First-principles data

PON (P-4)
functional: DFT (r2SCAN)
volume: 12.5 Å³/atom

K₁₂VO₄(PO₄)₃ (Pm), no spin
functional: DFT (r2SCAN)
volume: 17.1 Å³/atom

m-GaTe
functional: HSE06+D3
volume: 28.5 Å³/atom
lab value: volume = 29.94 Å³/atom (diffraction)

Zr3Nb2Ge3 (P63/mcm)
functional: DFT (r2SCAN)
volume: 18.6 Å³/atom

cubic BaZrO₃
functional: r2SCAN+rVV10
volume: 14.8 Å³/atom
lab value: volume = 14.73 Å³/atom (diffraction)

Al₂(CN₂)₃ (C2/m)
functional: DFT (r2SCAN)
volume: 10.6 Å³/atom

AlAsO₃ (R-3)
functional: HSE06+D3
volume: 12.0 Å³/atom

KSrBi₂O₆ (R3)
functional: DFT (r2SCAN)
volume: 16.8 Å³/atom

U₂RuC₂ (I4/mmm)
functional: DFT (r2SCAN)
volume: 14.9 Å³/atom

PdP₂H₂ (P2₁/c)
functional: r2SCAN+rVV10
volume: 13.6 Å³/atom

CdAs2O6 (P-31m)
functional: DFT (r2SCAN)
volume: 11.1 Å³/atom
lab value: volume = 10.91 Å³/atom (293 K, diffraction)

La₃Ni₄Si₄ (I4/mmm)
functional: DFT (r2SCAN)
volume: 18.4 Å³/atom

RbYO₂ (R-3m)
functional: DFT (r2SCAN)
volume: 17.1 Å³/atom

ScBO3 (C2/c)
functional: DFT (r2SCAN)
volume: 9.5 Å³/atom
lab value: ScBO3 (R-3c): volume = 9.93 Å³/atom (diffraction)

ZnCo2O4 (Fd-3m)
functional: DFT (r2SCAN)
volume: 9.3 Å³/atom

Lu₂HfO₄I₂ (I4/mmm)
functional: r2SCAN+D4
volume: 18.4 Å³/atom

CuSe (P4/nmm)
functional: DFT (r2SCAN)
volume: 19.6 Å³/atom
lab value: CuSe (P63/mmc): volume = 19.31 Å³/atom (diffraction)

Cs₂NaTlF₆ (Fm-3m)
functional: optB86b-vdW
volume: 18.4 Å³/atom

BaPdP (P6₃/mmc)
functional: DFT (r2SCAN)
volume: 24.4 Å³/atom

ThIrP (P6₃/mmc)
functional: DFT (r2SCAN)
volume: 20.0 Å³/atom

Li₂PtAl (F-43m)
functional: r2SCAN+rVV10
volume: 13.5 Å³/atom
lab value: volume = 13.47 Å³/atom (diffraction)

Ir4Ga3Si (Im-3m)
functional: DFT (r2SCAN)
volume: 13.7 Å³/atom

BaLaGa (Pmmn)
functional: r2SCAN+rVV10
volume: 39.5 Å³/atom

Na4TeI2 (R-3m)
functional: r2SCAN+rVV10
volume: 36.3 Å³/atom